{"formula": "Hg5MgTe6", "sg": "No. 156", "case": "+0.5% uniaxial deformation along [11-20]", "xc": "GGA-PBEsol", "strain energy per atom [meV atom⁻¹]": 0.077, "uniaxial stress σ (positive in tension) [GPa]": 0.159}
{"formula": "Fe2SiZn", "sg": "No. 123", "xc": "MS-B86bl", "ΔE_f [eV per atom]": -0.1}
{"formula": "InGeSb", "sg": "P63mc", "xc": "r²SCAN+rVV10", "DOS near E_F (about ±0.2 eV) [states/eV per atom]": 0.394}
{"formula": "γ-Cu3Sn", "case": "at 12 gigapascals", "xc": "AM05", "volume per atom [Å³ per atom]": 13, "experiment": "Cu3Sn (Cmcm) at ambient pressure: volume = 14.29 Å³/atom (293 K, diffraction)"}
{"formula": "VOBr2", "sg": "Immm", "case": "no spin", "xc": "DFT-LDA", "remark": "doubtful: it includes the strain energy of another functional's geometry", "total energy referenced to the ferromagnetically initialised calculation [meV per V atom]": -11.17}
{"formula": "Pt2Al3", "sg": "P-3m1", "case": "-1.2% uniaxial strain along [0001]", "xc": "r²SCAN", "remark": "without LO-TO splitting", "highest optical phonon frequency at Γ [cm-1]": 375}
{"formula": "NbVSi3C5", "sg": "P3m1", "xc": "r²SCAN", "volume per atom [Å³ per atom]": 11}
{"formula": "As2Ni3Te2", "sg": "No. 12", "xc": "PET-OMat-S (machine-learned potential)", "volume per atom [Å³ per atom]": 18}
{"formula": "Mg2Ga", "sg": "C2/m", "xc": "r²SCAN", "mass per unit volume [g/cm³]": 3.259, "average nearest-neighbor distance ⟨d_NN⟩ [angstrom]": 2.856, "a [angstrom]": 11.72, "lattice constant b [angstrom]": 3.163, "c lattice constant [angstrom]": 6.810, "cell angle beta (conventional cell) [degrees]": 107.2, "experiment": "Mg2Ga (P-62c): density = 3.25 g/cm³ (single crystal, X-ray density)"}
{"formula": "Au2CdGeS4", "sg": "No. 31", "xc": "r²SCAN", "optical absorption threshold at 10 per micron [eV]": 2.656, "R(589 nm) [%]": 24.76, "real refractive index (589 nm)": 2.958, "real refractive index (193 nm)": 2.195, "optical constant k at λ = 193 nm": 1.660}
{"formula": "AsIn3PSb", "sg": "No. 6", "case": "-2.4% uniaxial deformation along [100]", "xc": "B1WC", "calculated energy band gap [eV]": 0.3}
{"formula": "Ta2NbB6", "sg": "R-3m", "xc": "r²SCAN", "calculated energy band gap [eV]": 0.0}
{"formula": "Li4O5U", "sg": "No. 87", "xc": "HSE", "calculated energy band gap [eV]": 4.1}
{"formula": "Mn2Ni3Pt2", "sg": "No. 65", "xc": "r²SCAN", "mass per unit volume [g/cm³]": 11.85, "average nearest-neighbor distance ⟨d_NN⟩ [angstrom]": 2.479, "a [angstrom]": 3.860, "lattice constant b [angstrom]": 18.28, "c lattice constant [angstrom]": 2.686, "avg. NN distance at the Mn site (11 neighbors) [angstrom]": 2.726}
{"formula": "SnSiO4", "sg": "P4122", "xc": "rigid-ion Morse (force field)", "volume per atom [Å³ per atom]": 22}
{"formula": "Fe2Pt2CuNi2", "sg": "C2/m", "xc": "GGA-PBEsol", "avg. NN distance at the Cu site (12 neighbors) [angstrom]": 2.582}
{"formula": "Al3IrScSn2Y2", "sg": "No. 38", "xc": "r²SCAN", "mass per unit volume [g/cm³]": 6.426, "average nearest-neighbor distance ⟨d_NN⟩ [angstrom]": 2.753, "a [angstrom]": 4.267, "lattice constant b [angstrom]": 12.26, "c lattice constant [angstrom]": 7.247, "average first-shell bond length around the Al site [angstrom]": 2.976}
{"formula": "ordered Mg0.25Cd0.75S0.75Se0.25", "sg": "No. 47", "case": "-0.75% biaxial strain parallel to (100)", "xc": "BEEF-vdW", "strain energy per atom [meV atom⁻¹]": 1.184, "average in-plane stress (tensile positive) [GPa]": -0.933}
{"formula": "rhombohedral AlBiO3", "sg": "No. 161", "case": "+1.2% uniaxial deformation along [11-20]", "xc": "HSE", "calculated minimum direct band gap [eV]": 4.103, "directionally averaged hole effective mass (harmonic mean) [m_0]": 1.842, "strain energy per atom [meV atom⁻¹]": 0.895, "uniaxial stress σ (positive in tension) [GPa]": 2.358}
{"formula": "AlAs3In3N", "sg": "No. 156", "case": "fixed Ga3AlNAs3 cell", "xc": "v2-sregTM", "DOS near E_F (about ±0.2 eV) [states/eV per atom]": 0.068}
{"formula": "Ca3FeRuO8", "sg": "R3m", "case": "on the lattice of Ba3FeRuO8", "xc": "r²SCAN", "remark": "doubtful", "near-E_F spin polarization [%]": 61.29}
{"formula": "F6IrNa2", "sg": "No. 162", "case": "under biaxial strain of +1% in the (0001) plane, other dimensions fixed", "xc": "HSE", "maximum local spin moment [μ_B]": 0.634, "strain energy per atom [meV atom⁻¹]": 0.767, "average in-plane stress (tensile positive) [GPa]": 0.878}
{"formula": "ordered TaPdAl0.5In0.5", "sg": "No. 115", "xc": "SevenNet-l3i5 (machine-learned potential)", "C44 [GPa]": 23.94, "ν (Hill average)": 0.402, "polycrystalline longitudinal sound velocity [km/s]": 4.252, "speed of sound (shear waves, polycrystal) [km/s]": 1.719, "θ_D from the mean sound velocity [K]": 216.3}
{"formula": "Co2MnZn", "sg": "No. 166", "xc": "r²SCAN", "remark": "not the ground state; doubtful", "volume per atom [Å³ per atom]": 12}
{"formula": "Hf3Cu4SiGe", "sg": "P-6", "xc": "vdW-DF-C09", "calculated energy band gap [eV]": 0.0}
{"formula": "Al2STe2", "sg": "No. 44", "xc": "r²SCAN", "bulk modulus [GPa]": 26}
{"formula": "GaRh2Zr", "sg": "No. 225", "xc": "SOGGA", "ΔE_f [eV per atom]": -0.9}
{"formula": "CoIrTi4", "sg": "No. 123", "case": "sheared by +2.4% between the [100] and [001] axes", "xc": "r²SCAN", "remark": "doubtful", "net magnetization [μB per atom]": 0.1}
{"formula": "ordered SrInAs0.25P0.75", "sg": "No. 6", "xc": "r²SCAN", "average first-shell bond length around the Sr site [angstrom]": 3.363}
{"formula": "Cd2LuSbO6", "sg": "C2/m", "xc": "GGA-PBEsol", "electron effective mass m* [m_0]": 0.23}
{"formula": "Ag4CuIn3", "sg": "No. 156", "case": "+0.8% biaxial strain parallel to (11-20)", "xc": "PET-OMat-S (machine-learned potential)", "strain energy per atom [meV atom⁻¹]": 0.542, "average in-plane stress (tensile positive) [GPa]": 0.532}
{"formula": "ordered In0.5Al0.5P0.5As0.5", "sg": "No. 156", "xc": "PET-MAD-S 1.6+D3(BJ) (machine-learned potential)", "C44 [GPa]": 27.37, "ν (Hill average)": 0.291, "H_V (empirical estimate) [GPa]": 5.004, "polycrystalline longitudinal sound velocity [km/s]": 5.118, "speed of sound (shear waves, polycrystal) [km/s]": 2.777, "θ_D from the mean sound velocity [K]": 320.1}